compound  symmetry  method  remark  volume [Å³ per atom]  experiment
Sb8S6TeSe5  #6  PBE+D3(BJ)  -  25.4  -
Ga2AlAs2Sb  #119  PET-OMAD-S (machine-learned potential)  -  24.6  -
Li2CrO3  #9  PET-OMat-S (machine-learned potential)  -  8.5  -
Si4Ge3C  P-43m  MACE-MPA-0 (machine-learned potential)  -  18.3  -
WHfMo2S5Se3  #6  GFN1-xTB (tight binding)  doubtful: it relaxed to a cell whose proportions differ from the given one's by over 8%  19.3  -
Cs2Au2I3Br3  Fmm2  PBE  -  41.1  -
bcc Fe  Im-3m  BLYP  -  12.2  volume 11.76 Å³/atom (298 K, diffraction)
D03 triiron silicide  -  PBEsol  -  10.7  volume 11.24 Å³/atom (diffraction)
yttrium orthotantalate (YTaO4)  #14  PBE  -  12.7  YTaO4 (P2/c): volume 12.25 Å³/atom (diffraction)
B1 strontium sulphide  -  AM05  -  27.0  volume 27.26 Å³/atom (diffraction)
CsCl-type TaW  -  PBE  -  17.0  -
corundum-type indium sesquioxide  #167  MACE-MPA-0 (machine-learned potential)  -  13.2  volume 12.61 Å³/atom (diffraction)